DFT results

crystal	symmetry	case	lab value	theory	remark	result
Pd6ZnSi	I4/mmm	(100) surface, 6.1 Å film	-	hybrid DFT (HSE06)	-	calculated band gap 0.00 eV
HfPd9Zn2	P4/mmm	Ag substituting for Pd (site 2 of 4), 1 in 36	-	DFT (PBEsol)	-	density of states within about 0.4 eV of the Fermi level 0.776 states/eV per atom
hexagonal Sc-Ir-In compound Sc3Ir2In3(10-10)	P-62m	film 19.2 angstroms in thickness	-	r²SCAN+D3(BJ)-ATM+SOC	doubtful	density of states within about 0.2 eV of the Fermi level 0.551 states/eV per atom
tetragonal Y-Pt-Zn compound Y5PtZn4(1 0 1)	P4/mmm	film 10.4 angstroms in thickness	-	hybrid DFT (HSE06)	-	density of states within about 0.2 eV of the Fermi level 0.654 states/eV per atom
trirutile Bi2MgO6	-	Au_Bi defect, sublattice concentration 1/8	-	DFT (LDA)	doubtful: it includes the strain energy of another functional's geometry	substitution energy 3.57 eV
orthorhombic Mg-Pt-Pd compound MgPtPd4(1 0 0)	Cmmm	film 3.9 angstroms in thickness	-	EAM (force field)	-	surface energy 1.31 J/m²
B2PSb	R3m	(11-20) surface, 8.6 Å film	-	HLE16	-	electron affinity 5.40 eV
cubic ruthenium iron iridium silicide (RuFeIrSi)	F-43m	(1 1 0) surface plane, film 8.3 angstroms in thickness	-	hybrid DFT (HSE06)	-	net moment 1.17 μB per atom
Rh	-	(0001) film, ≈13 Å thick, Rh → Ni substitution at the outermost Rh sites	-	hybrid DFT (HSE06)	doubtful	work function 4.08 eV
tetragonal Cu2Zr2GeSiP2	P-4m2	-	-	DFT (LDA)	-	density of states within about 0.4 eV of the Fermi level 0.172 states/eV per atom
orthorhombic rubidium palladium phosphide (Rb2PdP2)	Cmcm	-	-	hybrid DFT (HSE06)	-	calculated band gap 1.89 eV
tetragonal Nb-Pd compound NbPd(1 1 0)	P4/mmm	film 5.9 angstroms in thickness	-	DFT (r2SCAN)	-	density of states within about 0.2 eV of the Fermi level 0.846 states/eV per atom
Al4CO4	Cmc21	Br substituting for O (site 2 of 3), 1 in 16	-	DFT (PBEsol)	-	net spin moment of the cell 0.969 μB; largest spin moment on one atom 0.083 μB
hafnium sulfide (HfS2)	-	sheet	-	DFT (PBEsol)	-	electron affinity 5.21 eV
CuNb2O6	P-1	(100) surface, 14.6 Å film	-	DFT (r2SCAN)	not the ground state	largest spin moment on one atom 0.689 μB
monoclinic Sr-Mg-Ga compound Sr3Mg3Ga8	C2/m	-	-	SG4	-	density of states within about 0.4 eV of the Fermi level 0.324 states/eV per atom
orthorhombic Fe2SrOS2	Pmmn	-	ordered moment 3.31 μB (for Fe, 10 K, neutron powder diffraction)	LAK	not the ground state	density of states within about 0.4 eV of the Fermi level 0.276 states/eV per atom; spin polarisation near the Fermi level -99.99 %; largest spin moment on one atom 3.528 μB
orthorhombic Fe-Mn-Pd compound FeMn6Pd	Pmm2	-	-	DFT (PBEsol)	-	volume 10.8 Å³ per atom
orthorhombic strontium yttrium oxide (SrY2O4)	Cmcm	-	-	SevenNet-0 (machine-learned potential)	-	energy of formation -3.33 eV per atom
tetragonal Nb-Cr-Pt compound NbCrPt6	P4/mmm	neutral H_i defect, 32-atom host supercell, chemical potentials taken from the elemental phases	-	DFT (r2SCAN)	-	defect formation energy 0.50 eV
Cr4VTe8	P-3m1	Br substituting for Te (4-fold site), 1 in 16	-	PBEsol+DMFT	-	largest lasting moment of a d shell in the paramagnet 3.458 μB; largest instantaneous moment of a d shell 3.694 μB
LaFAt2	R3m	Cl substituting for At (site 1 of 2), 1 in 14	-	SOGGA	doubtful: it includes the strain energy of another functional's geometry	substitution energy -1.25 eV
NaNiO2	P21/c	(010) surface, 6.0 Å film	-	r²SCAN+rVV10	-	largest spin moment on one atom 1.502 μB
monoclinic SnGe3STe3	Pm	P_Te defect (next to 6 Ge), sublattice concentration 1/12	-	DFT (PBEsol)	-	calculated gap between filled and empty levels 0.000 eV